hybrid DFT (HSE06) gives Hf2GaC (space group P63/mmc) (remark: without LO-TO splitting) a highest optical phonon frequency at Γ of 615 1/cm. PET-OMat-S (machine-learned potential) predicts that MgZrSc₂ (space group No. 25) (remark: without LO-TO splitting) has a highest optical phonon frequency at Γ of 236 1/cm. hybrid DFT (HSE06) predicts that Pt₂Nb (space group No. 139) (remark: without LO-TO splitting) has a highest optical phonon frequency at Γ of 177 1/cm. DFT (r2SCAN) predicts that AlInP₂ (space group No. 115) ((001) in-plane biaxial strain of +1%) (remark: without LO-TO splitting) has a highest optical phonon frequency at Γ of 408 1/cm. r2SCAN+D3(BJ) predicts that Bi₂ScNaO₆ (space group No. 146) ((0001) in-plane biaxial strain of +1.5%) (remark: without LO-TO splitting) has a highest optical phonon frequency at Γ of 557 1/cm. As measured, unstrained BN (hexagonal, AA' stacking, P63/mmc) has a highest zone-centre phonon of 1367 cm⁻¹ (infrared spectroscopy). MACE-MPA-0+D3(BJ) (machine-learned potential) gives w-boron nitride ([11̄00], [112̄0] shear strain component = +2.25%) (remark: without LO-TO splitting) a highest optical phonon frequency at Γ of 1097 1/cm. DFT (PBEsol) predicts that TlScF6 (space group R-3) (at 15 GPa) (remark: without LO-TO splitting) has a highest optical phonon frequency at Γ of 605 1/cm. DFT (r2SCAN) gives TlKH₂Br₄ (space group No. 97) (remark: without LO-TO splitting) a highest optical phonon frequency at Γ of 834 1/cm. PET-OMat-S (machine-learned potential) gives SnNi₆W (space group No. 123) (remark: without LO-TO splitting) a highest optical phonon frequency at Γ of 254 1/cm. DFT (r2SCAN) gives Sn3Si6C (space group Imm2) (at 4 GPa) (remark: without LO-TO splitting) a highest optical phonon frequency at Γ of 520 1/cm. Measurements on GaN (P63mc) find a highest zone-centre phonon of 692 cm⁻¹ (300 K, inelastic x-ray scattering). hybrid DFT (HSE06) predicts that wurtzite GaN (space group P63mc) (remark: without LO-TO splitting) has a highest optical phonon frequency at Γ of 705 1/cm. SevenNet-0 (machine-learned potential) gives CuAu₂Pd₅ (space group No. 139) (remark: without LO-TO splitting) a highest optical phonon frequency at Γ of 183 1/cm. WC gives RbAlSi (space group P-6m2) (remark: without LO-TO splitting) a highest optical phonon frequency at Γ of 436 1/cm. Experiment gives SiS2 (bulk chain structure of edge-sharing tetrahedra, Ibam) a highest zone-centre phonon of 630 cm⁻¹ (Raman). PET-OMat-S+D3(BJ) (machine-learned potential) predicts that CdI2-type SiS2 (space group P-3m1) (remark: without LO-TO splitting) has a highest optical phonon frequency at Γ of 574 1/cm. rVV10 predicts that Ti₃S₂Se₄ (space group No. 156) ((0001) in-plane biaxial strain of -1%) (remark: without LO-TO splitting) has a highest optical phonon frequency at Γ of 348 1/cm. DFT (PBEsol) gives Ti3MoCuNi (space group I4/mmm) (+1% biaxial strain in the (110) plane) (remark: without LO-TO splitting) a highest optical phonon frequency at Γ of 285 1/cm. DFT (r2SCAN) predicts that Pt₅CdAs (space group No. 123) (in the unit cell of CdPt₅P) (remark: without LO-TO splitting) has a highest optical phonon frequency at Γ of 251 1/cm. hybrid DFT (HSE06) predicts that ScMoN3 (space group Ama2) (+3% biaxial strain in the (100) plane) (remark: without LO-TO splitting) has a highest optical phonon frequency at Γ of 942 1/cm. CAM-B3LYP predicts that ScLuB₂O₆ (space group No. 148) (+1% [0001] uniaxial strain) (remark: without LO-TO splitting) has a highest optical phonon frequency at Γ of 1267 1/cm. Measurements on unstrained Li2O (antifluorite, Fm-3m) find a highest zone-centre phonon of 520 cm⁻¹ (powder, Raman spectroscopy). r2SCAN+D4 predicts that antifluorite lithia (+3% [001] uniaxial strain) (remark: without LO-TO splitting) has a highest optical phonon frequency at Γ of 552 1/cm. HSE06+D3(BJ) gives Mo₃WS₈ (space group No. 187) ([11̄00], [0001] shear strain component = +1.12%) (remark: without LO-TO splitting) a highest optical phonon frequency at Γ of 506 1/cm. DFT (PBEsol) predicts that ScSbSe (space group No. 129) (+4.5% [001] uniaxial strain) (remark: without LO-TO splitting) has a highest optical phonon frequency at Γ of 264 1/cm. DFT (PBEsol) gives L12 Pd₃Cr ([110], [001] shear strain component = +2.25%) (remark: not the ground state; without LO-TO splitting) a highest optical phonon frequency at Γ of 238 1/cm. hybrid DFT (HSE06) gives Cu₄AgZr (space group No. 216) (remark: without LO-TO splitting) a highest optical phonon frequency at Γ of 309 1/cm.